| Compound | Space group | System | Theory | Remark | Result | experiment |
|---|---|---|---|---|---|---|
| BeTe | F-43m | -1% uniaxial strain along [111] | CHGNet 0.3.0 (machine-learned potential) | - | volume 22.4 Å3/atom | - |
| L12 scandium trialuminide | #221 | - | LDA | - | wavenumber of the lowest-lying optical phonon at the Brillouin zone centre (negative if imaginary) 242.9 1/cm | - |
| rhodium diselenide | #136 | - | vdW-DF-cx | - | volume 20.4 Å3/atom | RhSe2 (Pa-3): volume = 17.84 Å³/atom (diffraction) |
| zinc-blende ZnO | - | at 9 GPa | GGA-PBE | - | electron effective mass 0.14 mₑ | ZnO (phase not stated) at ambient pressure: electron mass = 0.27 m_e (4 K) |
| calcium acetylide | #139 | at 15 GPa | GGA-PBE | - | electron effective mass 0.39 mₑ | - |
| gamma-MoC | P-6m2 | - | GGA-PBEsol | - | Debye temperature from elastic wave velocities 823.5 K | MoC (phase not stated): Debye temperature = 620 K |
| TiNbC | #156 | - | GGA-PBEsol | without LO-TO splitting | top zone-centre optical mode 633 1/cm | - |
| lime (CaO) | - | - | GW (G₀W₀@LDA) | - | theoretical minimum direct band gap 6.562 eV | smallest direct gap = 6.88 eV (NaCl type, single crystal, 2 K, direct gap at X point) |
| hcp lithium metal | - | - | r2SCAN+D3(BJ) | - | near-Fermi-level density of states (DOS, window half-width ≈ 0.2 eV) 0.450 states/eV per atom; mean Fermi velocity ⟨v<sub>F</sub>⟩ 8.403 10⁵ m/s | - |
| Hf2VN3 | I4/mmm | - | GGA-PBEsol | - | crystal density 11.74 g cm⁻³; ⟨d<sub>NN</sub>⟩ 2.142 Å; lattice parameter along the a axis 3.103 Å; unit-cell parameter c 13.23 Å; mean V-site bond distance (CN = 6) 2.197 Å | - |
| alpha-cesium chloride | #221 | at 6 GPa | GGA-PBEsol | - | volume 27.8 Å3/atom | CsCl (Pm-3m) at ambient pressure: volume = 34.84 Å³/atom (diffraction) |
| titanium dichloride | #225 | - | MACE-MPA-0 (machine-learned potential) | - | wavenumber of the lowest-lying optical phonon at the Brillouin zone centre (negative if imaginary) 82.28 1/cm | - |
| TiV<sub>2</sub>CN<sub>2</sub> | #187 | in the unit cell of TiW<sub>2</sub>CN<sub>2</sub> | GGA-PBEsol | - | net magnetic moment μ 0.23 μB/atom | - |
| α-beryllia | - | -1.5% equibiaxial strain in (0001) | HSE06@PBE | - | theoretical energy gap 9.76 eV | unstrained BeO (bromellite, P63mc): band gap = 10.2 eV |
| c-boron nitride | - | -1.5% equibiaxial strain in (001) | PBE+D3(BJ) | - | wavenumber of the lowest-lying optical phonon at the Brillouin zone centre (negative if imaginary) 1069 1/cm | - |
| NbRe2 | P-3m1 | - | PET-OMAD-S (machine-learned potential) | - | arithmetic mean of the Voigt and Reuss shear moduli 89.78 GPa; VRH-averaged elastic modulus E 244.3 GPa; elastic constant C<sub>11</sub> 430.3 GPa; elastic constant C<sub>12</sub> 237.9 GPa; elastic constant C<sub>13</sub> 218.8 GPa; elastic constant C<sub>33</sub> 413.1 GPa | - |
| Mg2Si | Fm-3m | -1.6% biaxial strain in the (001) plane | r2SCAN+D3(BJ) | - | theoretical minimum direct band gap 2.470 eV | unstrained Mg2Si (antifluorite, Fm-3m): smallest direct gap = 2.27 eV (E0 transition at k = 0, tentative assignment, electroreflectance) |
| Al<sub>2</sub>NP | #166 | - | GGA-PBEsol | - | compression modulus 151 GPa | - |
| NbMoN<sub>2</sub> | #25 | - | GGA-PBEsol | - | resistivity ρ at 300 K 17.6 μΩ·cm | - |
| 3C-silicon carbide | #216 | at 2 GPa | GGA-PBEsol | - | arithmetic mean of the Voigt and Reuss shear moduli 188.8 GPa; VRH-averaged elastic modulus E 444.7 GPa; elastic constant C<sub>11</sub> 398.2 GPa; elastic constant C<sub>12</sub> 145.5 GPa; elastic constant C<sub>44</sub> 247.3 GPa | SiC (3C, F-43m) at ambient pressure: C12 = 136 GPa; SiC (F-43m) at ambient pressure: Young's modulus = 450 GPa (polycrystal, CVD, average of commercial grades), C44 = 236 GPa; SiC (cubic, F-43m) at ambient pressure: C11 = 390 GPa; SiC (zinc blende (3C, beta), F-43m) at ambient pressure: shear modulus = 192 GPa (quoted earlier experiment) |
| α-quartz silicon dioxide | - | - | GGA-PBEsol | doubtful | average linear thermal expansion coefficient at room temperature 12.69 ppm/K; α<sub>c</sub> at room temperature 9.479 ppm/K | linear thermal expansion coefficient = 14 10⁻⁶/K (quartz, 293 to 473 K), linear thermal expansion coefficient = 14 10⁻⁶/K (low quartz, along c, 273 to 833 K) |
| wurtzite aluminum nitride | #186 | +1% equibiaxial strain in (10-10) | GGA-PBEsol | - | volume 10.6 Å3/atom | unstrained AlN (P63mc): volume = 10.43 Å³/atom (diffraction) |
| TiMoVC<sub>2</sub> | #160 | - | GGA-PBEsol | - | wavenumber of the lowest-lying optical phonon at the Brillouin zone centre (negative if imaginary) 156.0 1/cm; phonon-limited basal-plane resistivity at room temperature 19.91 μΩ·cm; c-axis resistivity due to electron-phonon scattering at room temperature 19.14 μΩ·cm; electron-phonon mass enhancement parameter λ 0.331; electron MFP at room temperature 7.593 nm | - |
| hcp cadmium metal | - | at 4 GPa | GGA-PBEsol | doubtful: the cell's symmetry or starting geometry may have kept it from a lower structure | wavenumber of the lowest-lying optical phonon at the Brillouin zone centre (negative if imaginary) 57.48 1/cm | - |
| graphite (C) | P63/mmc | +2.4% biaxial strain in the (0001) plane | LDA | - | strain-induced change in total energy 37.79 meV per atom; mean in-plane stress σ<sub>∥</sub> (positive = tensile) 27.84 GPa | - |
| wurtzite cadmium selenide | #186 | -3% equibiaxial strain in (0001) | r2SCAN+rVV10 | - | theoretical energy gap 0.99 eV | unstrained CdSe (wurtzite, P63mc): band gap = 1.73 eV |
| Mg<sub>3</sub>In<sub>2</sub> | #166 | - | GGA-PBEsol | - | heat of formation -0.03 eV atom⁻¹ | - |
| cubic boron phosphide | - | at 12 GPa | GGA-PBEsol | - | orientationally averaged effective hole mass (harmonic average) 0.277 mₑ | - |
| NaNCO | #160 | +1.5% equibiaxial strain in (0001), other strain components zero | r²SCAN | - | orientationally averaged effective hole mass (harmonic average) 2.422 mₑ; strain-induced change in total energy 0.707 meV per atom; mean in-plane stress σ<sub>∥</sub> (positive = tensile) 0.802 GPa | - |
| InBN<sub>2</sub> | #115 | - | GGA-PBEsol | doubtful | ε<sub>∞</sub> (isotropic average) 8.664; directionally averaged lattice thermal conductivity κ<sub>L</sub> at room temperature 38.36 W/mK; κ<sub>L</sub> (⊥ c, 300 K) 41.83 W/mK; phonon thermal conductivity along the c-axis at room temperature 31.43 W/mK; orientation-averaged phonon thermal conductivity at room temperature for isotopically pure material 38.71 W/mK; long-wavelength index of refraction (isotropic average) 2.943 | - |
| cubic double perovskite barium magnesium tungstate | - | - | GGA-PBE | - | volume 13.7 Å3/atom | volume = 13.32 Å³/atom (diffraction) |
| Ti<sub>2</sub>CGa MAX phase | #194 | - | GGA-PBEsol | - | heat of formation -0.84 eV atom⁻¹ | - |